TiHfSrBaO$_{6}$ (space group Cm, #8), -1% [001] uniaxial strain by PBE → mean atomic volume 13.4 Å3/atom
CuAu-ordered Ga2PAs (space group P-4m2) by PET-OMAD-S (machine-learned potential) → mean atomic volume 21.4 Å3/atom
SnTi$_{2}$Ba$_{3}$O$_{9}$ (space group Cmmm, #65) by r2SCAN → mean atomic volume 13.2 Å3/atom
Sn$_{2}$Cd$_{2}$S$_{3}$Te (space group Pmmm, #47) by PBEsol → mean atomic volume 23.5 Å3/atom
Mn$_{3}$Cu$_{9}$La$_{2}$P$_{7}$ (space group Pm, #6) by PBE → mean atomic volume 14.8 Å3/atom; vs expt.: Mn3Cu9La2P7 (P-6): volume = 14.97 Å³/atom (173 K, diffraction)
CdS (space group P6$_{3}$mc, #186) by PBE → mean atomic volume 26.5 Å3/atom; vs expt.: CdS (F-43m): volume = 24.81 Å³/atom (diffraction)
1T-PtSe$_{2}$, -3% biaxial strain parallel to (0001) by PBE+D3(BJ) → mean atomic volume 19.4 Å3/atom; vs expt.: unstrained PtSe2 (P-3m1): volume = 20.18 Å³/atom (diffraction)
Al$_{4}$W (space group Cm, #8), +1% [001] uniaxial strain by PET-OMAD-S (machine-learned potential) → mean atomic volume 15.9 Å3/atom
AgAs (space group P6$_{3}$/mmc, #194) by PBE → mean atomic volume 20.5 Å3/atom
rutile GeO$_{2}$ (space group P4$_{2}$/mnm, #136) by PET-OMat-S+D3(BJ) (machine-learned potential) → mean atomic volume 9.6 Å3/atom; vs expt.: volume = 9.26 Å³/atom (diffraction)
Ti$_{2}$SrBaO$_{6}$ (space group P4/mmm, #123), -1% biaxial strain parallel to (110) by PET-MAD-S 1.6 (machine-learned potential) → mean atomic volume 12.2 Å3/atom
Hf$_{3}$SiO$_{8}$ (space group P2/m, #10) by PET-OMat-S (machine-learned potential) → mean atomic volume 11.5 Å3/atom
AsGaSe2Te (space group Cm) by optB88-vdW → mean atomic volume 25.8 Å3/atom
Ni$_{3}$CoO$_{4}$ (space group P2/m, #10), +1.5% [100] uniaxial strain by PBEsol → mean atomic volume 8.8 Å3/atom
ordered Si$_{0.5}$Sn$_{0.5}$ (space group P3m1, #156) by PBE → mean atomic volume 28.0 Å3/atom
Co$_{4}$B$_{3}$ (space group C2/c, #15), +3% biaxial strain parallel to (100) by PBE → mean atomic volume 8.6 Å3/atom